| formula | symmetry | case | theory | remark | result | experimental value |
|---|---|---|---|---|---|---|
| Sn4InPdY2 | P4/mmm | - | PET-OMat-S (machine-learned potential) | - | volume 24 Å³/atom | - |
| AlGa2N3 | Cm | -3% biaxial strain in the (100) plane | DFT-PBE | - | lattice constant a 11.95 Å; lattice constant b 3.092 Å; lattice constant c 7.342 Å; density 5.267 g/cm³; mean distance to the nearest neighbour 1.904 Å; shortest distance from N to its first shell of neighbours 1.881 Å | - |
| SnTiN2Cl2 | Pmm2 | - | WC | doubtful: it includes the strain energy of another functional's geometry | energy of formation -0.9 eV/atom | - |
| Se3Cl2 | P21/c | - | r2SCAN+D3(BJ) | - | energy of formation -0.3 eV/atom | - |
| Nb2HfCN2 | P3m1 | +1.5% biaxial strain in the (0001) plane | DFT-PBE | - | density of states within about 0.2 eV of the Fermi level 0.390 states/eV per atom | - |
| Be5Fe2Al4 | C2/m | +1.2% biaxial strain in the (001) plane | DFT-PBE | - | density of states within about 0.4 eV of the Fermi level 0.380 states/eV per atom; energy relative to the unstrained cell 2.969 meV/atom; mean in-plane stress, positive in tension 3.514 GPa | - |
| AgRu | Cmmm | at 9 GPa | AM05 | - | net moment 0.0 μB/atom | - |
| V3GeTe5Se | Fmm2 | +1.5% shear strain between [010] and [001] | DFT-PBE | - | computed band gap 0.3 eV | - |
| MoW | Cmmm | - | LAK | - | lowest optical phonon at the zone centre (negative if imaginary) 118.1 cm⁻¹ | - |
| Cd4S3Se | P3m1 | - | DFT-PBEsol | - | volume 26 Å³/atom | - |
| InLiCl4 | R-3m | - | DFT-PBE | - | lowest optical phonon at the zone centre (negative if imaginary) -87.25 cm⁻¹ | - |
| AlGaAs2 | P3m1 | +1.5% biaxial strain in the (0001) plane, other dimensions held | DFT-PBEsol | - | mean electron mass 0.06 m_e | - |
| laffittite (HgAgAsS3) | - | - | DFT-PBEsol | - | volume 21 Å³/atom | volume 21.86 Å³/atom (diffraction) |
| Mg3Ru2 | P4132 | +1% biaxial strain in the (001) plane | SCAN | - | density of states within about 0.4 eV of the Fermi level 0.469 states/eV per atom | - |
| paraelectric TaLiO3 | - | - | DFT-PBEsol | - | bulk modulus 158 GPa | TaLiO3 (trigonal, R3c): bulk modulus 126.36 GPa (298 K, adiabatic, Hill average of single-crystal elastic constants) |
| Ni2GaAl | P4/mmm | - | PW91 | doubtful: it includes the strain energy of another functional's geometry | energy of formation -0.5 eV/atom | - |
| CrPbGeO5 | C2/c | - | DFT-r2SCAN | - | net moment 0.2 μB/atom | - |
| NaOH | P21/m | - | PBE+D3(BJ) | - | volume 10 Å³/atom | volume 10.98 Å³/atom (diffraction) |
| Ta5Ge3 | I4/mcm | +1.5% biaxial strain in the (001) plane | DFT-PBE | - | density of states within about 0.4 eV of the Fermi level 0.400 states/eV per atom; energy relative to the unstrained cell 7.995 meV/atom; mean in-plane stress, positive in tension 5.003 GPa | - |
| Sn3MgO4 | Cm | - | SevenNet-l3i5 (machine-learned potential) | - | lowest optical phonon at the zone centre (negative if imaginary) 55.70 cm⁻¹ | - |
| SnPb3Se3Te | Pm | - | rVV10 | - | density 7.241 g/cm³; mean distance to the nearest neighbour 3.050 Å; lattice constant a 4.516 Å; lattice constant b 4.455 Å; lattice constant c 12.59 Å; β of the conventional cell 90.41 ° | - |
| WN | P63/mmc | +2.25% uniaxial strain along [1-100] | DFT-PBE | - | mean transverse strain -0.539 % | - |
| Hf2InAuO6 | P4/mmm | - | SCAN | - | volume 13 Å³/atom | - |
| Al2O3 | R-3 | -4.5% biaxial strain in the (0001) plane | DFT-PBE | - | mean electron mass 0.41 m_e | - |
| AlGaTa2 | Pmmm | - | SevenNet-0 (machine-learned potential) | doubtful: it relaxed to a cell whose proportions differ from the given one's by over 8% | energy of formation -0.2 eV/atom | - |
| InAl3O6 | Cm | - | DFT-PBEsol | - | volume 11 Å³/atom | - |
| Fe8ReW3 | P3m1 | - | SevenNet-0 (machine-learned potential) | - | energy of formation -0.2 eV/atom | - |
| NiPtIr2Si4 | Pm | - | DFT-PBEsol | - | density of states within about 0.2 eV of the Fermi level 0.228 states/eV per atom | - |
| C3Si | P3m1 | - | DFT-PBE | - | energy of formation 0.4 eV/atom | - |
| Fe6CoPtNi2 | P4mm | - | WC | - | computed band gap 0.0 eV | - |
| MnI2 | - | two-dimensional (2D) nanosheet | DFT-r2SCAN | not the ground state | computed band gap 2.1 eV | - |
| beta-Si3N4 | - | +1.6% biaxial strain in the (0001) plane, other dimensions held | PBE+D3 | - | energy relative to the unstrained cell 9.597 meV/atom; mean in-plane stress, positive in tension 8.844 GPa | - |